[GW (G0W0@r2SCAN)] CdSiO3 (space group R-3): computed lowest direct bandgap = 4.599 eV [observed: CdSiO3 (P21/c): band gap = 5.1 eV (powder, 10 K, synchrotron UV-VUV luminescence excitation edge)]
[PET-OMat-S (machine-learned potential)] KCO2H (space group Cmcm), +2% biaxial strain in the (100) plane: E(ε) − E(0) = 1.204 meV/atom, average in-plane stress (tensile positive) = 0.633 GPa
[HSE06+D3(BJ)] SnGa2Si3O11 (space group P1): computed lowest direct bandgap = 4.428 eV
[MS1] AgK2Br7 (space group I4/mmm): average electron effective mass = 0.33 mₑ
[PBEsol] Cu7Rh (space group Fm-3m): mean atomic volume = 11.7 Å^3/atom
[PBEsol] NdSH (space group P4/nmm): mean atomic volume = 15.7 Å^3/atom
[LDA+SOC] C8H20AsLiO4 (space group C2/c), at 9 GPa: computed band gap = 0.00 eV
[PBEsol] Sn2NbTaY2 (space group P-4m2), +3% shear strain between [110] and [001]: density of states within about 0.2 eV of the Fermi energy = 1.042 states/eV per atom, E(ε) − E(0) = 3.295 meV/atom, stress in shear = 1.524 GPa
[PBEsol] Ti2SrEuO6 (space group I-42m), +1.5% biaxial strain in the (001) plane, other dimensions held: net magnetization = 0.68 μB/atom
[SevenNet-l3i5+D3(BJ) (machine-learned potential)] SnZnY2O6 (space group C2/m) (remark: without LO-TO splitting): maximum zone-center phonon frequency (no LO-TO splitting) = 638 cm^-1
[vdW-DF-C09] Ir3Pd3Ta2Mg4 (space group P4/mmm): formation energy per atom = -0.50 eV per atom
[r²SCAN] Al3Rh2Fe (space group P4/mmm): cell parameter a = 2.930 angstrom, lattice constant c = 8.806 angstrom, crystallographic density Dx = 7.527 g cm⁻³, average nearest-neighbour interatomic distance = 2.511 angstrom, minimum first-shell coordination distance d_min of Fe = 2.464 angstrom, longest Fe bond length in the first coordination shell = 2.464 angstrom
[PET-OMAD-S (machine-learned potential)] SnZnAs2 (space group Amm2): VRH shear modulus G = 26.70 GPa, E_VRH = 69.09 GPa, largest normal-mode wavenumber at the simulation cell's Brillouin-zone center = 259.9 cm^-1, energy relative to the I-42d ordering = 35.45 meV/atom, isotropic Poisson ratio (VRH) = 0.294, longitudinal sound velocity vl (polycrystalline) = 4.066 km/s [observed: SnZnAs2 (I-42d): Young's modulus = 97.7 GPa]
[HSE06] MgHg3CdSe5 (space group C222): computed band gap = 0.81 eV
[r²SCAN] SnAl4Sb2Se (space group I-42m): bulk modulus B0 = 54 GPa
[HSE06] Mg4Sc5Ni (space group P4/mmm): formation energy per atom = -0.13 eV per atom
[OFR2] Ta2SiSeTe (space group P3m1), +1% uniaxial strain along [1-100]: density of states within about 0.2 eV of the Fermi energy = 0.275 states/eV per atom
[r²SCAN] Pb2Mg6Se4Te3S (space group Fmm2), -2% biaxial strain in the (001) plane: E(ε) − E(0) = 2.752 meV/atom, average in-plane stress (tensile positive) = -0.713 GPa
[PET-OMAD-S (machine-learned potential)] BiAgSiSe4 (space group P1): mean atomic volume = 26.6 Å^3/atom
[HSE06] Pd3Co2Fe2 (space group R3m), +1.6% biaxial strain in the (0001) plane: computed band gap = 0.00 eV
[HSE06] SnLi7 (space group P-1): formation energy per atom = -0.22 eV per atom
[PBEsol] DyLi2Pb (space group Fm-3m): net magnetization = 1.14 μB/atom
[MACE-MPA-0 (machine-learned potential)] MnRb2I4 (space group I4/mmm) (remark: not the ground state): VRH shear modulus G = 8.01 GPa, E_VRH = 20.37 GPa, elastic modulus C11 = 29.03 GPa, elastic modulus C12 = 8.03 GPa, elastic modulus C13 = 8.65 GPa, elastic modulus C33 = 25.13 GPa
[PBEsol] K5CsAs2 (space group P3m1) (remark: without LO-TO splitting): maximum zone-center phonon frequency (no LO-TO splitting) = 135 cm^-1
[r²SCAN] AgF2 (space group Cmce), +1.5% biaxial strain in the (010) plane, other dimensions held: density of states within about 0.2 eV of the Fermi energy = 0.518 states/eV per atom
[PBEsol] NbB2 (space group R-3m): formation energy per atom = -0.69 eV per atom [observed: NbB2 (P6/mmm): formation enthalpy = -251 kJ/mol (298 K)]
[HSE06] BeCuSe2 (space group I-42d), -1% uniaxial strain along [110]: computed band gap = 0.00 eV
[PBEsol] Pb2Pd2LaCa (space group P-3m1): density of states within about 0.2 eV of the Fermi energy = 0.513 states/eV per atom, VRH shear modulus G = 29.19 GPa, E_VRH = 76.87 GPa, elastic modulus C11 = 141.6 GPa, elastic modulus C12 = 83.32 GPa, elastic modulus C13 = 44.69 GPa
[rVV10] urea phase IV (CH4N2O): lowest zone-centre optic mode frequency (negative when imaginary) = 96.80 cm^-1
[r2SCAN+rVV10] Al2Cu4Ni (space group R-3m): computed band gap = 0.00 eV
[PBEsol] BiSn2LaO6 (space group R-3), +0.5% uniaxial strain along [11-20]: mean atomic volume = 16.4 Å^3/atom
[MS-B86bl] Pr2O2Te (space group P-3m1): mean atomic volume = 21.2 Å^3/atom [observed: Pr2O2Te (I4/mmm): volume = 21.16 Å³/atom (diffraction)]